First-principles data

cubic InB3N4 in P-43m, (001) biaxial strain, ε∥ = +1.5%, ε⊥ = 0 by PBE → hole mass (harmonic mean over directions) 0.923 m_e, energy relative to the unstrained cell 6.477 meV/atom, mean in-plane stress, positive in tension 8.605 GPa
hexagonal zinc sulfide, (11-20) biaxial strain, ε = -3% by r2SCAN → hole mass (harmonic mean over directions) 0.458 m_e [lab value: unstrained ZnS (P63mc): hole mass = 1.4 m_e (along c, top)]
tetragonal ordered Mg0.5Zn0.5O in P-4m2, (100) biaxial strain, ε = -0.8% by PBE → hole mass (harmonic mean over directions) 0.818 m_e, energy relative to the unstrained cell 1.164 meV/atom, mean in-plane stress, positive in tension -1.693 GPa
ZnTe in F-43m, at 2 GPa by WC → hole mass (harmonic mean over directions) 0.188 m_e [lab value: ZnTe (zincblende, F-43m) at ambient pressure: hole mass = 0.68 m_e (300 K)]
greenockite (cadmium sulfide), P = 3 GPa by PBE+D3 → hole mass (harmonic mean over directions) 0.357 m_e [lab value: CdS (wurtzite, P63mc) at ambient pressure: hole mass = 0.8 m_e]
trigonal ordered Sc0.5In0.5N in P3m1 by PBE (remark: doubtful) → hole mass (harmonic mean over directions) 0.571 m_e
AlAs (aluminum arsenide), uniaxially strained by +1% along [001] by PBE+D3 (remark: doubtful) → hole mass (harmonic mean over directions) 0.234 m_e, energy relative to the unstrained cell 0.514 meV/atom, uniaxial stress, positive in tension 0.726 GPa
cubic perovskite CsCaBr3 in Pm-3m by SCAN → hole mass (harmonic mean over directions) 1.378 m_e
ceria (CeO2), uniaxially strained by -1% along [111] by PBEsol (remark: doubtful) → hole mass (harmonic mean over directions) 1.342 m_e
cristobalite-like boron phosphate, (100) biaxial strain, ε∥ = +3%, ε⊥ = 0 by GLLB-SC → hole mass (harmonic mean over directions) 4.279 m_e
rutile SnO2 in P42/mnm by PBEsol+SOC → hole mass (harmonic mean over directions) 1.382 m_e
zinc blende aluminum phosphide in F-43m, P = 1.5 GPa by PBE → hole mass (harmonic mean over directions) 0.356 m_e
O3-NaScO2 in R-3m, (0001) biaxial strain, ε = +2% by PBE (remark: doubtful) → hole mass (harmonic mean over directions) 0.998 m_e
CdTe (cadmium telluride), (001) biaxial strain, ε = +0.5% by mBJ → hole mass (harmonic mean over directions) 0.299 m_e [lab value: unstrained CdTe (F-43m): hole mass = 0.72 mₑ (of the heavy hole)]
tetragonal ordered AlP0.5Sb0.5 in P-4m2, uniaxially strained by -0.75% along [001] by LDA → hole mass (harmonic mean over directions) 0.238 m_e, energy relative to the unstrained cell 0.286 meV/atom, uniaxial stress, positive in tension -0.499 GPa
tetragonal ordered Mg0.5Zn0.5Te in P-4m2, (001) biaxial strain, ε∥ = +1%, ε⊥ = 0 by PBE+D3 → hole mass (harmonic mean over directions) 0.267 m_e, energy relative to the unstrained cell 1.726 meV/atom, mean in-plane stress, positive in tension 0.858 GPa
LiF (lithium fluoride), +1.5% strain along [001], no Poisson relaxation by PBEsol (remark: doubtful) → hole mass (harmonic mean over directions) 2.253 m_e
BN in F-43m, +2% biaxial strain in the (111) plane, other dimensions held by LDA → hole mass (harmonic mean over directions) 0.564 m_e, energy relative to the unstrained cell 14.19 meV/atom, mean in-plane stress, positive in tension 20.55 GPa
wurtzite cadmium selenide, P = 2 GPa by LDA → hole mass (harmonic mean over directions) 0.151 m_e [lab value: CdSe (P63mc) at ambient pressure: hole mass = 0.6 m_e (density-of-states)]
tetragonal TlScSe2 in I4/mcm by vdW-DF2 → hole mass (harmonic mean over directions) 1.010 m_e
rhombohedral Sc2InAlN4 in R-3m by PBEsol → hole mass (harmonic mean over directions) 0.703 m_e
tetragonal ordered Ga0.5Al0.5Sb in P-4m2, (001) biaxial strain, ε = -1.2% by r2SCAN → hole mass (harmonic mean over directions) 0.132 m_e, energy relative to the unstrained cell 2.477 meV/atom, mean in-plane stress, positive in tension -1.134 GPa
K2NiF4-type barium orthostannate, uniaxially strained by -0.8% along [001] by PBEsol → hole mass (harmonic mean over directions) 1.676 m_e, energy relative to the unstrained cell 0.596 meV/atom, uniaxial stress, positive in tension -1.342 GPa
rock-salt NaF in Fm-3m, at 3 GPa by PBEsol → hole mass (harmonic mean over directions) 2.220 m_e
cubic HgF2 (mercuric fluoride) in Fm-3m by r2SCAN → hole mass (harmonic mean over directions) 2.513 m_e
GaAlN2 in P3m1, +1.2% biaxial strain in the (0001) plane by RPBE → hole mass (harmonic mean over directions) 1.667 m_e, energy relative to the unstrained cell 3.950 meV/atom, mean in-plane stress, positive in tension 4.707 GPa
cubic ordered NaBr0.25Cl0.75 in Pm-3m by rSCAN → hole mass (harmonic mean over directions) 1.231 m_e, energy of mixing from NaCl and NaBr in the Fm-3m structure 10.19 meV/atom
tetragonal TiSiC2 in P-4m2 by LDA (remark: doubtful: the gap is so narrow that the bands may be inverted) → hole mass (harmonic mean over directions) 1.121 m_e
trigonal CaCd2P2 in P-3m1 by r2SCAN → hole mass (harmonic mean over directions) 0.217 m_e
wurtzite ZnSe in P63mc, at 0.5 GPa by PBE → hole mass (harmonic mean over directions) 0.263 m_e [lab value: ZnSe (zincblende, F-43m) at ambient pressure: hole mass = 0.6 m_e]
beta-lithium antimonide by MS2 → hole mass (harmonic mean over directions) 0.295 m_e
wurtzite AlN in P63mc, +2% biaxial strain in the (0001) plane, other dimensions held by r²SCAN+rVV10 → hole mass (harmonic mean over directions) 0.659 m_e, energy relative to the unstrained cell 13.51 meV/atom, mean in-plane stress, positive in tension 10.18 GPa